formula, space group, case, functional, remark, result, lab value
cubic SrFeO3, -, -, SOGGA, -, lowest optical phonon at the zone centre (negative if imaginary) 167.2 cm⁻¹, -
NbIn3, I4/mmm, -, PET-OMat-S (machine-learned potential), -, lowest optical phonon at the zone centre (negative if imaginary) 71.02 cm⁻¹, -
K2RuO2Cl4, I4/mmm, -, LDA, -, volume 20.6 Å³ per atom, -
Mg2Cd3SSe4, R3m, -, r²SCAN, -, lattice constant a 4.244 Å; lattice constant c 52.07 Å; density 4.501 g/cm³; mean distance to the nearest neighbour 2.582 Å; shortest distance from Mg to its first shell of neighbours 2.535 Å; longest distance from Mg to its first shell of neighbours 2.579 Å, -
PbCdSe2, P-4m2, -, r²SCAN, -, lowest optical phonon at the zone centre (negative if imaginary) -31.71 cm⁻¹, -
Mg2ZnO3, I4/mmm, under uniaxial strain of +2.4% in the [110] direction, G0W0+BSE, -, refractive index at 589 nm with excitons 1.868, -
Mg5STe4, R3m, -, r2SCAN+D4, -, mean electron mass 0.28 electron masses, -
Ca2Zr3O8, C2/m, -, PBEsol, -, lowest optical phonon at the zone centre (negative if imaginary) 107.1 cm⁻¹; mean electronic relative permittivity 4.044; long-wavelength refractive index (mean over directions) 2.011, -
Na2TeCl4I2, I4/m, -, r²SCAN, -, energy of formation -1.15 eV per atom, -
hexagonal Laves phase Be2W, -, -, PBEsol, -, volume 10.3 Å³ per atom, -
AuCu5Sn2, Amm2, -, PBEsol, -, density 10.60 g/cm³; mean distance to the nearest neighbour 2.627 Å; lattice constant a 4.283 Å; lattice constant b 5.747 Å; lattice constant c 9.574 Å; mean distance from the Au site to its 12 nearest neighbours 2.763 Å, -
RuPSe, P21/c, +2.25% biaxial strain in the (001) plane, r²SCAN, -, "energy relative to the unstrained cell 19.72 meV/atom; mean in-plane stress, positive in tension 8.172 GPa", -
Zr3Pd4Bi4, I-42m, -, HSE06, -, calculated band gap 0.61 eV, -
MgZr6Al, P4/mmm, -, BEEF-vdW, -, density of states within about 0.2 eV of the Fermi level 0.881 states/eV per atom, -
Ru4Al3In9, P1, "(001) biaxial strain, ε = +1.2%", r²SCAN, without LO-TO splitting, top optical phonon 339 cm⁻¹, -
TaW3Mo4, Pmmm, -, r²SCAN, -, volume 16.0 Å³ per atom, -
In3GaAlP5, R3m, keeping the In3GaAlAs5 lattice, PBEsol, without LO-TO splitting, top optical phonon 387 cm⁻¹, -
CdZn4Te5, R3m, -, PBEsol+D3, -, hole mass (harmonic mean over directions) 0.260 m_e, -
Sc4AsSb2Bi, P2/m, "(001) biaxial strain, ε = -2.4%", LDA, -, density of states within about 0.2 eV of the Fermi level 0.204 states/eV per atom, -
Sr3Fe2O5, Immm, pressure: 6 GPa, v2-sregTM, -, calculated band gap 0.00 eV, -
YPt5Al2, I4/mmm, -, PET-OMat-S (machine-learned potential), -, elastic constant C44 81.35 GPa; Poisson's ratio (Hill average) 0.321; longitudinal speed of sound in a polycrystal 4.265 km/s; transverse speed of sound in a polycrystal 2.190 km/s; elastic Debye temperature 289.4 K, -
In2GaAlP4, P3m1, -, r²SCAN, -, energy of formation -0.46 eV per atom, -
Fr3ScF6, I4/m, -, PBEsol, -, energy of formation -3.24 eV per atom, -
LuTaO4, Cmcm, keeping the LuVO4 lattice, r²SCAN, -, lowest optical phonon at the zone centre (negative if imaginary) 59.06 cm⁻¹; mean electronic relative permittivity 3.581; long-wavelength refractive index (mean over directions) 1.892, "unstrained LuTaO4 (M'-type fergusonite, P2/a, P2/c): electronic permittivity = 4.18 (ceramic, 300 K, infrared reflectivity fit)"
Li2SrSiO4, I-42m, -, DD-RSH-CAM, -, calculated band gap 8.99 eV, -
La3MnSb, P4mm, -, r²SCAN, -, density 6.894 g/cm³; lattice constant a 5.234 Å; lattice constant c 5.218 Å; mean distance from the Mn site to its 6 nearest neighbours 2.627 Å, -
BeS, P42/mnm, "(001) biaxial strain, ε = +3%", r²SCAN, -, volume 15.8 Å³ per atom, -
V2Co, I4/mcm, on the lattice of Ta2Co, HSE06, -, density of states within about 0.2 eV of the Fermi level 0.926 states/eV per atom, -
C2BiSbO6, R3m, -, r2SCAN+rVV10, -, energy of formation -1.30 eV per atom, -
FeSbS, Pmn21, -, PET-OMat-S (machine-learned potential), without LO-TO splitting, top optical phonon 323 cm⁻¹, -
ZrPbO4, I41md, -, MACE-MPA-0 (machine-learned potential), without LO-TO splitting, top optical phonon 666 cm⁻¹, -
TaZr2TiN4, Pmm2, -, r²SCAN, -, density 8.770 g/cm³; mean distance to the nearest neighbour 2.189 Å; lattice constant a 3.145 Å; lattice constant b 4.468 Å; lattice constant c 6.297 Å; mean distance from the Ta site to its 6 nearest neighbours 2.205 Å, -